Calculated properties

vdW-DF-cx run on 2H-WTe2, sheet, 3L finished: calculated direct band gap = 0.950 eV
HSEsol run on (1 1 0)-oriented ThSiO4 surface (space group I4_1/amd), 7.6 Å thick film finished: calculated direct band gap = 5.624 eV
HSE06@PBE run on (11-20)-oriented NaCsCl2 surface (space group R-3m), 6.7 Å thick film finished: calculated direct band gap = 5.218 eV
HSE06 run on (0 0 1)-oriented MgCaSi surface (space group Pnma), 8.2 Å thick film finished: calculated direct band gap = 0.507 eV [measured: bulk MgCaSi (Pnma): band gap = 0.26 eV (photoemission)]
HSE06@PBE run on BiSb3S3Te3 (space group Cm), sheet, 2 layers (remark: doubtful: the step to a band edge, which was taken from another method's bands, may not hold here) finished: calculated direct band gap = 0.603 eV
PBE0@PBE run on (1 1 0)-oriented zincblende AlP surface (space group F-43m), 5.8 Å thick film finished: calculated direct band gap = 1.942 eV [measured: bulk AlP (zincblende, F-43m): smallest direct gap = 3.63 eV (4 K, optical)]
PBEsol run on (0 1 0)-oriented AlGa2In2As5 surface (space group Cm), 8.2 Å thick film finished: calculated direct band gap = 1.104 eV
rev-vdW-DF2 run on Zn3SO2 (space group Cmc2_1) finished: calculated direct band gap = 1.300 eV
HSE06@PBE run on (1 1 0)-oriented chalcopyrite InLiSe2 surface, 6.3 Å thick film finished: calculated direct band gap = 2.741 eV [measured: bulk InLiSe2 (orthorhombic, Pna21): band gap = 2.86 eV (direct)]
HSE06@PBE run on (1 0 0)-oriented ZrSiO4 surface (space group I-4m2), 5.6 Å thick film finished: calculated direct band gap = 5.256 eV
HSE06 run on CaKCO3F (space group P-6m2) finished: calculated direct band gap = 6.078 eV
optB86b-vdW run on Si4H, sheet, outermost H replaced by Cl finished: calculated direct band gap = 1.549 eV
HSE06 run on Sb2Te3 (space group R-3m), sheet, 3 layers finished: calculated direct band gap = 0.439 eV
LDA run on InGaSe2 (space group R3m), sheet, 2 layers finished: calculated direct band gap = 0.994 eV
HSE06@PBE run on (10-10)-oriented 4H-SiC surface (space group P6_3mc), 5.4 Å film with H-terminated surfaces finished: calculated direct band gap = 4.209 eV [measured: bulk SiC (cubic, F-43m): smallest direct gap = 6.0 eV (300 K)]
PBE0@PBE run on (1 1 0)-oriented zircon-type HfSiO4 surface, 11.6 Å thick film finished: calculated direct band gap = 7.159 eV